DFT results

| Compound | Space group | System | Theory | Remark | Result | experimental value |
|---|---|---|---|---|---|---|
| HfZr3CN2 | Imm2 | - | MACE-MPA-0 (machine-learned potential) | without LO-TO splitting | highest optical phonon frequency at Γ 485 cm^-1 | - |
| Mg3CuAg2 intermetallic | P4/mmm | - | MS-PBEl | - | E_f -0.2 eV atom⁻¹ | - |
| CdZnTe2 | P-4m2 | - | DD-r2SCANH | - | computed VBM–CBM gap 1.9 eV | - |
| In4As3Sb | R3m | -1.5% biaxial strain in the (0001) plane, other dimensions held | PBEsol0 | - | computed VBM–CBM gap 0.3 eV | - |
| In7NAs6 | R3m | on the lattice of In7NP6 | r2SCAN | - | D(E) averaged from about 0.4 eV below to about 0.4 eV above EF 0.059 states/eV per atom | - |
| WNb2Mo3 intermetallic | P4/mmm | - | HSE06 | - | computed VBM–CBM gap 0.0 eV | - |
| RhAg intermetallic | Pm-3m | - | HSE12 | - | net spin moment 0.6 μB/atom | - |
| Cu3Al2NiO6 (copper aluminum nickel oxide) | C2/m | - | PET-OMat-S (machine-learned potential) | - | V/N 11 A^3/atom | - |
| MgZnO2 (magnesium zinc oxide) | P4/nmm | -1.5% uniaxial deformation along [100] | rMS-RPBEl | - | ΔE vs. the undeformed cell 1.393 meV/atom; uniaxial stress (+ tensile, − compressive) -3.275 GPa | - |
| NaCuHgGeSSe3 | P1 | fixed NaCuHgSnSSe3 cell | r2SCAN | without LO-TO splitting | highest optical phonon frequency at Γ 326 cm^-1 | - |
| Mg4SiGeO8 | F-43m | - | SCAN | - | hole eff. mass (directional harmonic avg.) 2.115 mₑ; mixing energy relative to Mg2SiO4 and Mg2GeO4 in the Fd-3m structure 6.204 meV/atom | - |
| Bi2O3 (bismuth oxide) | Fdd2 | - | PBEsol | - | V/N 24 A^3/atom | Bi2O3 (P-421c): volume 16.91 Å³/atom (diffraction) |
| Al2B6N5P3 | P3m1 | -4.5% biaxial strain in the (0001) plane | r2SCAN | - | a-axis lattice constant 2.820 Å; cell length c 19.95 Å; ρ_calc 3.406 g/cc; average nearest-neighbour interatomic distance 1.678 Å; distance from nitrogen to the closest atom in its first coordination shell 1.545 Å; d_max from N to its first coordination shell 1.849 Å | - |
| Sr2PdSn3 | Cm | - | PBEsol | - | V/N 27 A^3/atom | - |
| orthorhombic CuGeO3 | Pmma | - | LDA | not the ground state | net spin moment 0.0 μB/atom | - |
| La4NiIn3 intermetallic | Pmm2 | - | LDA | - | D(E) averaged from about 0.2 eV below to about 0.2 eV above EF 1.052 states/eV per atom | - |
| La2AsSe | P4/mmm | - | LDA | - | D(E) averaged from about 0.2 eV below to about 0.2 eV above EF 0.380 states/eV per atom; mean carrier speed at the Fermi energy 6.714 10⁵ m/s | - |
| Ga5P2As2Sb | R3m | +1% isotropic strain within the (10-10) plane | PBEsol0+SOC | - | V/N 23 A^3/atom | - |
| Mn2PtGe (manganese platinum germanide) | P4/mmm | - | optB86b-vdW+SOC | - | computed VBM–CBM gap 0.0 eV | - |
| ScAlN2 | P4/mmm | - | r2SCAN | - | a-axis lattice constant 3.049 Å; cell length c 4.324 Å; ρ_calc 4.128 g/cc; average nearest-neighbour interatomic distance 2.156 Å; distance from nitrogen to the closest atom in its first coordination shell 2.156 Å; d_max from N to its first coordination shell 2.162 Å | - |
| alpha-LiFeO2-type LiInO2 | - | - | GW (G0W0 from r2SCAN) | - | computed Eg (direct) 4.178 eV | - |
| YAuSSe | Cmm2 | - | r2SCAN | without LO-TO splitting | highest optical phonon frequency at Γ 296 cm^-1 | - |
| KRuSe2 (potassium ruthenium selenide) | R3m | - | HSE06 | doubtful: the run may have ended in a false, metastable or unconverged electronic or spin state | E_f -0.6 eV atom⁻¹ | - |
| Hf2ZrGa3Al6 intermetallic | Fmmm | +0.8% isotropic strain within the (001) plane | r2SCAN | - | d_max from Al to its first coordination shell 3.005 Å; perpendicular strain ε⊥ along the (001) normal -0.153 % | - |
| MgZnCuInS4 | I-4 | - | PBEsol | doubtful | static relative permittivity 10 | - |
| La2ZnSi (lanthanum zinc silicide) | Fm-3m | - | MACE-MPA-0 (machine-learned potential) | - | longitudinal sound velocity vl (polycrystalline) 3.476 km s⁻¹; polycrystalline transverse sound velocity 1.566 km s⁻¹; Debye temperature (elastic) 178.3 K | - |
| ScLaPt2Al2 intermetallic | P-3m1 | pressurized to 8 GPa | r2SCAN | - | D(E) averaged from about 0.2 eV below to about 0.2 eV above EF 0.582 states/eV per atom | - |
| Cd3Y6Al2In intermetallic | Immm | - | r2SCAN | - | frequency of the lowest Γ-point optical mode (negative values denote imaginary frequencies) 36.55 cm^-1 | - |
| GaP | Cmc21 | - | r2SCAN | - | bulk modulus B0 88 GPa | GaP (cubic, F-43m): bulk modulus 89 GPa |
| AlB2-type MnB2 | P6/mmm | +1.5% uniaxial strain along [1-100], other dimensions held | HSE06 | - | net spin moment 0.0 μB/atom | unstrained MnB2 (AlB2 type, P6/mmm): saturation moment per atom 0.0633 μB |
| Hg6S3Se2Te | R3m | - | PET-OMat-S (machine-learned potential) | - | frequency of the lowest Γ-point optical mode (negative values denote imaginary frequencies) 17.19 cm^-1 | - |
| CdGa4P4Se | R3m | - | CHGNet 0.3.0+D3(BJ) (machine-learned potential) | - | V/N 21 A^3/atom | - |